Q: What does rigid-ion Morse (force field) give for Ruddlesden-Popper distrontium titanate?
A: The Hill-averaged shear modulus GH is 57.97 GPa, the Young's modulus (Voigt–Reuss–Hill average) is 149.5 GPa, the C11 is 187.4 GPa, the C12 is 76.23 GPa, the C13 is 84.62 GPa and the C33 is 198.6 GPa.

Q: What does MACE-MPA-0 (machine-learned potential) give for dimagnesium silicide (Fm-3m)?
A: The Hill-averaged shear modulus GH is 32.66 GPa, the Young's modulus (Voigt–Reuss–Hill average) is 80.37 GPa, the C11 is 98.82 GPa, the C12 is 25.11 GPa, the C44 is 30.13 GPa and the Voigt-Reuss-Hill Poisson ratio ν_VRH is 0.230.
Experiment gives it a shear modulus of 47.6 GPa (single crystal, isotropic average of measured single-crystal elastic constants), a Young's modulus of 120 GPa (antifluorite), a C11 of 121 GPa (300 K), a C12 of 22 GPa (single crystal, 298 K, adiabatic), a C44 of 46.4 GPa (300 K) and a Poisson's ratio of 0.18.

Q: What does MACE-MPA-0 (machine-learned potential) give for TiMoN2 (P4/mmm)?
A: The Hill-averaged shear modulus GH is 79.70 GPa, the Young's modulus (Voigt–Reuss–Hill average) is 218.4 GPa, the C11 is 402.0 GPa, the C12 is 305.8 GPa, the C13 is 143.0 GPa and the C33 is 534.4 GPa.

Q: What does PET-OMAD-S (machine-learned potential) give for A15 Ta3Ge?
A: The Hill-averaged shear modulus GH is 80.08 GPa, the Young's modulus (Voigt–Reuss–Hill average) is 209.8 GPa, the C11 is 334.9 GPa, the C12 is 108.8 GPa and the C44 is 63.40 GPa.

Q: What does SevenNet-l3i5 (machine-learned potential) give for MgSnN2 (P3m1)?
A: The Hill-averaged shear modulus GH is 51.80 GPa, the Young's modulus (Voigt–Reuss–Hill average) is 133.6 GPa, the C11 is 189.7 GPa, the C12 is 86.13 GPa, the C13 is 57.78 GPa and the C33 is 174.8 GPa.

Q: What does DFT (LDA) give for GaInN2 (P-4m2)?
A: The Hill-averaged shear modulus GH is 70.99 GPa, the Young's modulus (Voigt–Reuss–Hill average) is 185.7 GPa, the C11 is 283.1 GPa, the C12 is 64.16 GPa and the C13 is 133.9 GPa.

Task: estimate the DFT (LDA) result for Hf4CoIr3Sb4 (P-43m).
Answer: Hill-averaged shear modulus GH 82.41 GPa, Young's modulus (Voigt–Reuss–Hill average) 215.2 GPa, C11 290.1 GPa, C12 132.0 GPa and C44 84.70 GPa

Task: estimate the SevenNet-0 (machine-learned potential) result for Ta2LiNaO6 (Cmmm).
Answer: Hill-averaged shear modulus GH 98.07 GPa, Young's modulus (Voigt–Reuss–Hill average) 238.1 GPa, Voigt-Reuss-Hill Poisson ratio ν_VRH 0.214, polycrystalline longitudinal elastic wave velocity vl 6.302 km s⁻¹, transverse elastic wave velocity in the polycrystal 3.802 km s⁻¹ and elastic-constant Debye temperature TD 547.6 K

Task: estimate the GFN1-xTB (tight binding) result for zinc-blende SiGe (F-43m).
Answer: Hill-averaged shear modulus GH 39.21 GPa, Young's modulus (Voigt–Reuss–Hill average) 100.4 GPa, C11 114.5 GPa, C12 57.30 GPa and C44 48.44 GPa

Task: estimate the PET-OMat-S (machine-learned potential) result for SnGe (P63mc).
Answer: Hill-averaged shear modulus GH 26.82 GPa, Young's modulus (Voigt–Reuss–Hill average) 67.04 GPa and energy relative to the C2/m phase -102.8 meV/atom

Q: What does PET-OMat-S (machine-learned potential) give for Ni3Co4Cu (P-4m2)?
A: The Hill-averaged shear modulus GH is 86.61 GPa, the Young's modulus (Voigt–Reuss–Hill average) is 223.9 GPa, the C11 is 245.3 GPa, the C12 is 138.1 GPa, the C13 is 151.3 GPa and the C33 is 246.2 GPa.

Task: estimate the MACE-MPA-0 (machine-learned potential) result for hexagonal diamond Sn (P63/mmc).
Answer: Hill-averaged shear modulus GH 15.97 GPa, Young's modulus (Voigt–Reuss–Hill average) 42.14 GPa, C11 54.27 GPa, C12 30.83 GPa, C13 24.35 GPa and C33 86.87 GPa
As measured, Sn (I41/amd) has a shear modulus of 20 GPa and a Young's modulus of 50 GPa.

Task: estimate the PET-OMat-S (machine-learned potential) result for C5SiN8 (I-4).
Answer: Hill-averaged shear modulus GH 215.8 GPa, Young's modulus (Voigt–Reuss–Hill average) 535.8 GPa, C11 513.3 GPa, C12 208.8 GPa, C13 274.1 GPa and C33 595.6 GPa

Task: estimate the DFT-PBEsol result for half-Heusler yttrium palladium bismuthide.
Answer: Hill-averaged shear modulus GH 41.69 GPa, Young's modulus (Voigt–Reuss–Hill average) 108.0 GPa, C11 141.5 GPa, C12 61.23 GPa, C44 42.74 GPa and Voigt-Reuss-Hill Poisson ratio ν_VRH 0.295

Task: estimate the r2SCAN+D4 result for zincblende aluminum monophosphide (F-43m).
Answer: Hill-averaged shear modulus GH 52.10 GPa, Young's modulus (Voigt–Reuss–Hill average) 131.7 GPa, C11 139.6 GPa, C12 69.45 GPa and C44 67.92 GPa

Q: What does DFT (LDA) give for GaInAsSb (Pmm2)?
A: The Hill-averaged shear modulus GH is 29.87 GPa, the Young's modulus (Voigt–Reuss–Hill average) is 76.24 GPa, the Voigt-Reuss-Hill Poisson ratio ν_VRH is 0.276, the empirically estimated Vickers hardness is 4.510 GPa, the polycrystalline longitudinal elastic wave velocity vl is 4.114 km s⁻¹ and the transverse elastic wave velocity in the polycrystal is 2.287 km s⁻¹.

Task: estimate the MACE-MPA-0+D3(BJ) (machine-learned potential) result for NbTaAg2O6 (R-3).
Answer: Hill-averaged shear modulus GH 68.93 GPa, Young's modulus (Voigt–Reuss–Hill average) 183.4 GPa, C11 288.7 GPa, C12 120.9 GPa, C13 136.3 GPa and C33 258.3 GPa

Task: estimate the PET-OMat-S (machine-learned potential) result for AlMnLa2O6 (P4/mmm).
Answer: Hill-averaged shear modulus GH 82.17 GPa, Young's modulus (Voigt–Reuss–Hill average) 211.1 GPa, C11 289.2 GPa, C12 111.8 GPa, C13 130.5 GPa and C33 180.8 GPa

Q: What does DFT-r2SCAN give for TiSF2 (P4/mmm)?
A: The Hill-averaged shear modulus GH is 55.84 GPa, the Young's modulus (Voigt–Reuss–Hill average) is 142.3 GPa, the C11 is 252.9 GPa, the C12 is 15.98 GPa and the C13 is 25.37 GPa.

Q: What does PET-OMat-S (machine-learned potential) give for MnCr3S4 (P2/m) (remark: not the ground state)?
A: The Hill-averaged shear modulus GH is 41.83 GPa and the Young's modulus (Voigt–Reuss–Hill average) is 108.7 GPa.

Task: estimate the DFT-PBE result for rocksalt lead monoselenide.
Answer: Hill-averaged shear modulus GH 27.96 GPa, Young's modulus (Voigt–Reuss–Hill average) 70.36 GPa, C11 119.7 GPa, C12 12.81 GPa and C44 17.56 GPa
When it is measured, the shear modulus is 25.3 GPa (300 K, from measured sound speeds, ultrasonic pulse-echo), the Young's modulus is 66.9 GPa (clausthalite), the C11 is 117.8 GPa (cubic, single crystal, 298 K), the C12 is 19.3 GPa (300 K) and the C44 is 16.42 GPa (rock salt, 195.8 K).

Task: estimate the MACE-MPA-0 (machine-learned potential) result for CsCl-type InRh (Pm-3m).
Answer: Hill-averaged shear modulus GH 46.77 GPa, Young's modulus (Voigt–Reuss–Hill average) 126.5 GPa, C11 172.8 GPa, C12 127.1 GPa, C44 75.25 GPa and Voigt-Reuss-Hill Poisson ratio ν_VRH 0.352

Task: estimate the DFT-PBE result for InScN2 (R-3m).
Answer: Hill-averaged shear modulus GH 100.6 GPa, Young's modulus (Voigt–Reuss–Hill average) 254.2 GPa, C11 355.9 GPa, C12 103.2 GPa and C13 88.84 GPa

Q: What does DFT-PBEsol give for TaSi2 (P6/mmm)?
A: The Hill-averaged shear modulus GH is 48.78 GPa, the Young's modulus (Voigt–Reuss–Hill average) is 133.8 GPa, the energy relative to the P6422 phase is 501.2 meV/atom and the Voigt-Reuss-Hill Poisson ratio ν_VRH is 0.372.
When TaSi2 (P6222) is measured, the Poisson's ratio is 0.19 (295 K, resonant ultrasound). When TaSi2 (P6422) is measured, the shear modulus is 151 GPa (295 K, resonant ultrasound spectroscopy) and the Young's modulus is 359 GPa (295 K, resonant ultrasound spectroscopy).

Q: What does PET-OMat-S (machine-learned potential) give for GaIn2Sb3 (P3m1)?
A: The Hill-averaged shear modulus GH is 18.64 GPa, the Young's modulus (Voigt–Reuss–Hill average) is 47.95 GPa, the C11 is 65.80 GPa, the C12 is 25.82 GPa, the C13 is 19.80 GPa and the C33 is 74.15 GPa.

Q: What does PET-OMat-S (machine-learned potential) give for tantalum(IV) carbide (P63mc)?
A: The Hill-averaged shear modulus GH is 55.33 GPa, the Young's modulus (Voigt–Reuss–Hill average) is 153.0 GPa, the C11 is 295.7 GPa, the C12 is 184.3 GPa, the C13 is 181.0 GPa and the C33 is 272.3 GPa.
Experiment gives TaC (B1, Fm-3m) a shear modulus of 220 GPa (300 K). Experiment gives TaC (Fm-3m) a Young's modulus of 560 GPa.

Task: estimate the MACE-MPA-0 (machine-learned potential) result for MnCoFe2B2 (Fmm2).
Answer: Hill-averaged shear modulus GH 147.0 GPa, Young's modulus (Voigt–Reuss–Hill average) 344.2 GPa, Voigt-Reuss-Hill Poisson ratio ν_VRH 0.171, polycrystalline longitudinal elastic wave velocity vl 6.897 km s⁻¹, transverse elastic wave velocity in the polycrystal 4.346 km s⁻¹ and elastic-constant Debye temperature TD 690.1 K

Task: estimate the SevenNet-0 (machine-learned potential) result for CuRb3O2 (R-3c).
Answer: Hill-averaged shear modulus GH 5.10 GPa, Young's modulus (Voigt–Reuss–Hill average) 14.25 GPa, C11 31.10 GPa, C12 15.23 GPa, C13 18.35 GPa and C33 50.35 GPa

Task: estimate the PET-OMat-S (machine-learned potential) result for Ti4Si3Ge (P2/m).
Answer: Hill-averaged shear modulus GH 53.78 GPa, Young's modulus (Voigt–Reuss–Hill average) 140.7 GPa, Voigt-Reuss-Hill Poisson ratio ν_VRH 0.308, polycrystalline longitudinal elastic wave velocity vl 6.365 km s⁻¹, transverse elastic wave velocity in the polycrystal 3.353 km s⁻¹ and elastic-constant Debye temperature TD 451.4 K

Q: What does DFT-PBEsol give for Cd2STe (P3m1)?
A: The Hill-averaged shear modulus GH is 13.93 GPa, the Young's modulus (Voigt–Reuss–Hill average) is 38.17 GPa, the C11 is 67.98 GPa, the C12 is 41.77 GPa, the C13 is 35.25 GPa and the C33 is 81.24 GPa.

Q: What does MACE-MPA-0 (machine-learned potential) give for Zn4KPO3 (P-6m2)?
A: The Hill-averaged shear modulus GH is 26.55 GPa, the Young's modulus (Voigt–Reuss–Hill average) is 70.33 GPa, the C11 is 144.6 GPa, the C12 is 69.46 GPa, the C13 is 29.64 GPa and the C33 is 88.73 GPa.

Q: What does MACE-MPA-0 (machine-learned potential) give for SnBaO2Se (P4/mmm)?
A: The Hill-averaged shear modulus GH is 42.56 GPa, the Young's modulus (Voigt–Reuss–Hill average) is 107.3 GPa, the C11 is 147.3 GPa, the C12 is 76.93 GPa, the C13 is 26.27 GPa and the C33 is 129.7 GPa.